Simulation summary

r²SCAN run on chalcostibite CuSbS2 (space group #62), ε_biax = -0.8% in the (001) plane (remark: without LO-TO splitting) finished: highest zone-center phonon frequency = 345 cm-1; vs measured: CuSbS2 (chalcostibite, Pnma): highest zone-centre phonon = 335 cm⁻¹ (film, Raman)
HSE06 run on Sc2CuAuC (space group P4/mmm), at 4 GPa (remark: without LO-TO splitting) finished: highest zone-center phonon frequency = 715 cm-1
r²SCAN run on Zr2Pt2GeSi (space group #160) (remark: without LO-TO splitting) finished: highest zone-center phonon frequency = 288 cm-1
MACE-MPA-0 (machine-learned potential) run on NbV2Au3 (space group #123) (remark: without LO-TO splitting) finished: highest zone-center phonon frequency = 205 cm-1
r²SCAN run on Sb3AlAs4 (space group #156) (remark: doubtful: it relaxed to a cell whose proportions differ from the given one's by over 8%; without LO-TO splitting) finished: highest zone-center phonon frequency = 419 cm-1
PBEsol run on Mg6AlGe (space group P4/mmm) (remark: without LO-TO splitting) finished: highest zone-center phonon frequency = 275 cm-1
PET-OMat-S (machine-learned potential) run on Y2Pt3Si (space group #166) (remark: without LO-TO splitting) finished: highest zone-center phonon frequency = 261 cm-1
PBEsol run on SrAcInO4 (space group I4mm) (remark: without LO-TO splitting) finished: highest zone-center phonon frequency = 681 cm-1
PET-OMAD-S (machine-learned potential) run on ScAu4Zn3 (space group #123) (remark: without LO-TO splitting) finished: highest zone-center phonon frequency = 226 cm-1
PET-MAD-S 1.6 (machine-learned potential) run on WRh2Al3 (space group P4/mmm) (remark: without LO-TO splitting) finished: highest zone-center phonon frequency = 400 cm-1
HSE06 run on Ga3AlN3Sb (space group #8) (remark: without LO-TO splitting) finished: highest zone-center phonon frequency = 608 cm-1
PBEsol run on BaCuF4 (space group P4/mbm) (remark: without LO-TO splitting) finished: highest zone-center phonon frequency = 482 cm-1
PBEsol run on Be2CdHgSe4 (space group I-4) (remark: without LO-TO splitting) finished: highest zone-center phonon frequency = 502 cm-1
HSE06 run on Mo2IrZn (space group #123), constrained to the Fe2IrZn lattice (remark: without LO-TO splitting) finished: highest zone-center phonon frequency = 295 cm-1
r²SCAN run on AgIn2SnBi (space group #156) (remark: without LO-TO splitting) finished: highest zone-center phonon frequency = 131 cm-1
PET-MAD-S 1.6 (machine-learned potential) run on LaAlSe2 (space group #4), constrained to the LaGaSe2 lattice (remark: without LO-TO splitting) finished: highest zone-center phonon frequency = 299 cm-1
MACE-MPA-0 (machine-learned potential) run on Sc2NiTl (space group #123) (remark: without LO-TO splitting) finished: highest zone-center phonon frequency = 197 cm-1
r²SCAN run on W2AlC (space group #194), under biaxial strain of -2.25% in the (10-10) plane, other dimensions fixed (remark: without LO-TO splitting) finished: highest zone-center phonon frequency = 736 cm-1
Stillinger-Weber (force field) run on Hg3Zn2Se5 (space group R3m) (remark: without LO-TO splitting) finished: highest zone-center phonon frequency = 319 cm-1
MACE-MPA-0 (machine-learned potential) run on TiSiC2 (space group P63mc) (remark: without LO-TO splitting) finished: highest zone-center phonon frequency = 634 cm-1
HSE06 run on TiFeMo (space group #74) (remark: without LO-TO splitting) finished: highest zone-center phonon frequency = 381 cm-1
r²SCAN run on Sr2MgZn (space group #123) (remark: without LO-TO splitting) finished: highest zone-center phonon frequency = 165 cm-1
EAM (force field) run on L12 Pt3Ag (space group Pm-3m), +1% uniaxial strain along [110] (remark: without LO-TO splitting) finished: highest zone-center phonon frequency = 189 cm-1
r2SCAN+D3(BJ) run on Ga6Se5S (space group #156), under an applied pressure of 6 GPa (remark: without LO-TO splitting) finished: highest zone-center phonon frequency = 355 cm-1